Calculated properties

* Tl3Au5S4 (R-3m, No. 166): HSE06 hybrid DFT calculated least direct gap 1.32 eV
* Bi2O2(TeO3) (Cmce, No. 64): HSE06 hybrid DFT calculated least direct gap 2.96 eV, calculated band gap with spin-orbit coupling 2.90 eV; vs lab value: Bi2O2(TeO3) (Aem2): band gap = 3.21 eV
* WSi2O7 (Pa-3, No. 205): HSE06 hybrid DFT calculated least direct gap 4.67 eV, calculated band gap with spin-orbit coupling 4.49 eV
* Al5Sb3Te3 (Pmm2, No. 25): HSE06 hybrid DFT calculated least direct gap 1.57 eV
* Cu2AuTaTe4 (P-42m, No. 111): HSE06 hybrid DFT calculated least direct gap 2.12 eV
* CuSc2AsSe2 (R3m): HSE06 hybrid DFT calculated least direct gap 1.66 eV, density 5.09 g/cm³, energy above competing phases 41 meV/atom
* K2Cu2ThS4 (C2/m, No. 12): HSE06 hybrid DFT calculated least direct gap 1.89 eV; vs lab value: band gap = 2.17 eV (optical measurement)
* Ag3PSe4 (P-43m, No. 215): HSE06 hybrid DFT calculated least direct gap 1.02 eV, density 5.42 g/cm³, energy above competing phases 58 meV/atom